DFT results

Formula; Symmetry; Case; Functional; Remark; Result; lab value
Ge₆TeSe₅; Cm; neutral Heᵢ defect, 36-atom simulation cell; HSE06@PBE; -; "calculated largest spacing between adjacent energy levels near the Fermi level 0.758 eV; calculated energy gap between occupied and unoccupied states 0.758 eV"; -
YAlO₃ (yttrium monoaluminate); Pnma; La_Y defect, 1 out of 8; r²SCAN; -; "calculated largest spacing between adjacent energy levels near the Fermi level 5.938 eV; calculated energy gap between occupied and unoccupied states 5.938 eV"; -
ZrSn3S8; P3m1; -; N12-SX; -; "calculated largest spacing between adjacent energy levels near the Fermi level 1.994 eV; calculated energy gap between occupied and unoccupied states 1.994 eV"; -
zinc blende indium monoarsenide; F-43m; -; r2SCANh; -; "calculated largest spacing between adjacent energy levels near the Fermi level 0.627 eV; calculated energy gap between occupied and unoccupied states 0.627 eV"; band gap = 0.35 eV (bulk)
CdSb₆S₈I₄; P-1; neutral Sᵢ defect, 38-atom simulation cell; DD-RSH-CAM; doubtful: this method may have relaxed the cell to another structure than the given one; "calculated largest spacing between adjacent energy levels near the Fermi level 1.901 eV; calculated energy gap between occupied and unoccupied states 1.901 eV"; -
Pb₂GeBr₆; P-31m; -; DD-RSH-CAM; -; "calculated largest spacing between adjacent energy levels near the Fermi level 3.590 eV; calculated energy gap between occupied and unoccupied states 3.590 eV"; -
Ag₂BaSiSTe₃; Cm; B_Si defect, 1 out of 4; GGA-PBEsol; -; "calculated largest spacing between adjacent energy levels near the Fermi level 0.216 eV; calculated energy gap between occupied and unoccupied states 0.000 eV"; -
Rb₃FrSe₂; P-4m2; -; HSE; -; "calculated largest spacing between adjacent energy levels near the Fermi level 2.344 eV; calculated energy gap between occupied and unoccupied states 2.344 eV"; -
CdCuAgSiSe₄; I-4; Zn_Cd defect, 1 out of 4; HSE; -; "calculated largest spacing between adjacent energy levels near the Fermi level 1.400 eV; calculated energy gap between occupied and unoccupied states 1.400 eV"; -
wurtzite aluminium nitride; -; Sb_Al defect, 1 out of 36; HSE; -; "calculated largest spacing between adjacent energy levels near the Fermi level 3.138 eV; calculated energy gap between occupied and unoccupied states 3.138 eV"; undoped AlN (wurtzite, P63mc): band gap = 6.02 eV (298 K)
Al₂BaSe₂Te₂; Cccm; neutral V_Se defect, 28-atom simulation cell; mBJ; -; "calculated largest spacing between adjacent energy levels near the Fermi level 1.972 eV; calculated energy gap between occupied and unoccupied states 1.972 eV"; -
α-aluminum(III) oxide; -; Pt_Al defect, 1 out of 16; mBJ; -; "calculated largest spacing between adjacent energy levels near the Fermi level 2.704 eV; calculated energy gap between occupied and unoccupied states 0.000 eV"; undoped Al2O3 (corundum (alpha), R-3c): optical gap = 8.8 eV (300 K, optical spectroscopy)
AlGa₆As₇; R3; neutral V_Ga defect (site 1 of 2), 42-atom simulation cell; DD-PBE0; doubtful; "calculated largest spacing between adjacent energy levels near the Fermi level 0.674 eV; total spin magnetic moment of the cell 3 μB; largest single-site spin moment (m_max) 0.218 μB"; -
AsSeCl; -; neutral As-on-Se antisite in a sheet, 36-atom cell; HSEsol; -; "calculated largest spacing between adjacent energy levels near the Fermi level 1.726 eV; largest single-site spin moment (m_max) 0.100 μB"; -
ordered Sc₀.₅In₀.₅N; Pmmm; -; TM; -; "calculated largest spacing between adjacent energy levels near the Fermi level 1.257 eV; calculated energy gap between occupied and unoccupied states 1.257 eV"; -
ZnCd₅S₅Te; P3m1; Ag_Cd defect (site 3 of 5), 1 out of 20; SCAN0; -; "calculated largest spacing between adjacent energy levels near the Fermi level 1.385 eV; calculated energy gap between occupied and unoccupied states 0.000 eV"; -
InBi₂O₄F; C2/m; neutral Oᵢ defect, 24-atom simulation cell; HSE; -; "calculated largest spacing between adjacent energy levels near the Fermi level 3.450 eV; calculated energy gap between occupied and unoccupied states 3.450 eV"; -
Sn₄Pb₂SSe₅; P1; -; HSE; doubtful: this method may have relaxed the cell to another structure than the given one; "calculated largest spacing between adjacent energy levels near the Fermi level 0.362 eV; calculated energy gap between occupied and unoccupied states 0.362 eV"; -
MnSe (manganese monoselenide); Pmm2; -; WC; -; "calculated largest spacing between adjacent energy levels near the Fermi level 0.611 eV; calculated energy gap between occupied and unoccupied states 0.611 eV"; MnSe (NaCl type, Fm-3m): band gap = 2.5 eV
Bi₄Sb₂Se₃Te₆; P3m1; neutral Sb_Bi defect (site 2 of 4), 45-atom simulation cell; DD-RSH-CAM; -; "calculated largest spacing between adjacent energy levels near the Fermi level 0.487 eV; calculated energy gap between occupied and unoccupied states 0.487 eV"; -
Sn₂GeSeTe₂; P3m1; -; HSE; -; "calculated largest spacing between adjacent energy levels near the Fermi level 0.579 eV; calculated energy gap between occupied and unoccupied states 0.579 eV"; -
GaBiO₃; Pmc2₁; neutral V_O defect (site 3 of 3), 30-atom simulation cell; r²SCAN; -; "calculated largest spacing between adjacent energy levels near the Fermi level 1.579 eV; calculated energy gap between occupied and unoccupied states 1.579 eV"; -
VTiO₄; Pca2₁; -; mBEEF; doubtful: the cells may differ in a second way, such as a distortion that only some of them made, so their differences needn't come from the stated change; "calculated largest spacing between adjacent energy levels near the Fermi level 1.118 eV; calculated energy gap between occupied and unoccupied states 0.546 eV"; -
B₃P₂As; P3m1; neutral V_P defect (site 1 of 2), 24-atom simulation cell; HSE; doubtful: the cell, or its vacuum, may be too small for this result; "calculated largest spacing between adjacent energy levels near the Fermi level 1.680 eV; calculated energy gap between occupied and unoccupied states 1.680 eV; total spin magnetic moment of the cell 1 μB; largest single-site spin moment (m_max) 0.339 μB"; -